Calculated properties

Crystal & Space group & Method & Remark & Result & experimental value \\
\hline
MgHgSe$_{2}$ & I$\bar{4}$2d & r²SCAN and r²SCAN+rVV10 & - & ε$_{inf}$ 6.49; ionic contribution to the dielectric constant 6.23; refractive index n 2.55; birefringence δ 0.018; normal-incidence reflectance below the band gap 0.190; α$_{e}$ 16.9 Å³ per formula unit & - \\
KAs4O6Cl & P6/mmm & r²SCAN and r²SCAN+rVV10 & - & ε$_{inf}$ 3.53; ionic contribution to the dielectric constant 8.13; refractive index n 1.88; birefringence δ 0.297; normal-incidence reflectance below the band gap 0.093; α$_{e}$ 22.7 Å³ per formula unit & - \\
W$_{3}$Se$_{4}$S$_{2}$ & P$\bar{6}$m2 & HSE06 & - & ε$_{inf}$ 10.6; refractive index n 3.25; birefringence δ 1.389; normal-incidence reflectance below the band gap 0.280; α$_{e}$ 33.3 Å³ per formula unit & - \\
CaBi$_{2}$ZrO$_{6}$ & R3 & r2SCAN & - & ε$_{inf}$ 5.07; ionic contribution to the dielectric constant 26.4; refractive index n 2.25; birefringence δ 0.067; normal-incidence reflectance below the band gap 0.148; α$_{e}$ 20.8 Å³ per formula unit & - \\
CsGdZnTe$_{3}$ & Cmcm & HSE06 & - & ε$_{inf}$ 5.91; refractive index n 2.43; birefringence δ 0.387; normal-incidence reflectance below the band gap 0.174; α$_{e}$ 32.0 Å³ per formula unit & - \\
MnCrVO$_{4}$ & Imma & r²SCAN+U and HSE06 & has imaginary modes & ε$_{inf}$ 4.51; refractive index n 2.12; birefringence δ 0.063; normal-incidence reflectance below the band gap 0.129; α$_{e}$ 9.86 Å³ per formula unit; wavenumber of the highest-lying longitudinal polar phonon 699 cm⁻¹ & - \\
Mg$_{3}$Si$_{4}$O$_{10}$(O$_{2}$) & Cc & HSE06 & - & ε$_{inf}$ 2.39; refractive index n 1.55; birefringence δ 0.038; normal-incidence reflectance below the band gap 0.046; α$_{e}$ 17.3 Å³ per formula unit & - \\
K2CuF4 & Cmce & HSE06 & - & ε$_{inf}$ 2.09; refractive index n 1.45; birefringence δ 0.006; normal-incidence reflectance below the band gap 0.033; α$_{e}$ 6.89 Å³ per formula unit & - \\
CsVI3 & P63/mmc & HSE06 & - & ε$_{inf}$ 3.78; refractive index n 1.94; birefringence δ 0.078; normal-incidence reflectance below the band gap 0.103; α$_{e}$ 22.1 Å³ per formula unit & - \\
CdUO4 & Cmmm & r2SCAN & - & ε$_{inf}$ 4.86; ionic contribution to the dielectric constant 9.23; refractive index n 2.21; birefringence δ 0.459; normal-incidence reflectance below the band gap 0.141; α$_{e}$ 11.5 Å³ per formula unit & - \\
Ag$_{3}$SiF$_{7}$ & Cm & HSE06 & - & ε$_{inf}$ 2.61; refractive index n 1.62; birefringence δ 0.075; normal-incidence reflectance below the band gap 0.056; α$_{e}$ 11.9 Å³ per formula unit & - \\
Li$_{3}$VO$_{4}$·8H$_{2}$O & P1 & r²SCAN and r²SCAN+rVV10 & - & ε$_{inf}$ 2.38; ionic contribution to the dielectric constant 2.85; refractive index n 1.54; birefringence δ 0.018; normal-incidence reflectance below the band gap 0.045; α$_{e}$ 20.5 Å³ per formula unit & - \\
Lu$_{11}$Y$_{5}$O$_{24}$ & C2 & HSE06 & - & ε$_{inf}$ 3.60; refractive index n 1.90; birefringence δ 0.001; normal-incidence reflectance below the band gap 0.096; α$_{e}$ 62.9 Å³ per formula unit & - \\
rhombohedral lanthanum aluminate & - & HSE06 & - & ε$_{inf}$ 4.18; refractive index n 2.04; birefringence δ 0.010; normal-incidence reflectance below the band gap 0.118; α$_{e}$ 6.70 Å³ per formula unit & electronic permittivity 4.51 (perovskite, single crystal, FTIR reflectivity with factorized TO-LO fit), refractive index 2 (single crystal, at 611 nm) \\
descloizite (lead zinc vanadate hydroxide) & - & r2SCAN & has imaginary modes & ε$_{inf}$ 4.59; refractive index n 2.14; birefringence δ 0.091; normal-incidence reflectance below the band gap 0.132; α$_{e}$ 14.1 Å³ per formula unit; wavenumber of the highest-lying longitudinal polar phonon 3428 cm⁻¹ & size of the birefringence 0.165 (descloizite) \\
Ba$_{3}$MoO$_{6}$ & P2$_{1}$/c & r2SCAN & - & ε$_{inf}$ 4.46; ionic contribution to the dielectric constant 29.3; refractive index n 2.11; birefringence δ 0.023; normal-incidence reflectance below the band gap 0.128; α$_{e}$ 21.6 Å³ per formula unit & - \\